Experimentally, unstrained SiO2 (C2/c) has a volume of 11.38 Å³/atom (diffraction). non-SCC DFTB (tight binding) gives coesite (SiO2) in C2/c (-1.6% biaxial strain in the (010) plane) a V/N of 10.8 Å³ per atom. DFT-PBEsol predicts that hexagonal PbTlGeO3F in No. 187 (at 10 GPa) has a V/N of 16.8 Å³ per atom. MACE-MPA-0 (machine-learned potential) predicts that hexagonal GaOs6Mn in No. 187 (remark: without LO-TO splitting) has a highest optical phonon frequency at Γ of 220 cm⁻¹. mBJ gives monoclinic MgBaAsO4F in No. 15 a conduction-band effective mass of 0.61 m₀. DFT-PBEsol gives Cd2PtO4 in Cmmm a compression modulus of 114 GPa. DFT-r2SCAN predicts that Au2AlGaO4 in R-3m has a compression modulus of 187 GPa. DFT-HSE06 predicts that hexagonal CsBrCl2 in No. 194 (+1% biaxial strain in the (0001) plane) has a conduction-band effective mass of 1.40 m₀. DFT (LDA) predicts that monoclinic Pt3Pd5V4 in No. 5 (+3% biaxial strain in the (001) plane) has a DOS near EF (about ±0.4 eV) of 0.860 states/eV per atom.